Calculated properties

Within PBE+D3, melilite-type Ca2ZnSi2O7 is found to have an electronic part of the relative permittivity (ε_el) of 3.06.
tetragonal silver indium sulfide was studied in DFT-PBEsol, where its enthalpy of formation equals -0.43 eV atom⁻¹.
Within vdW-DF2, scheelite-type lead molybdate is found to have an atomic volume of 16.3 Å³ per atom. In experiments on it, the volume is 14.88 Å³/atom (diffraction).
rock-salt calcium sulfide (Fm-3m, No. 225) was studied in HSEsol, where its atomic volume equals 22.5 Å³ per atom. In the lab, it shows a volume of 23.03 Å³/atom (diffraction).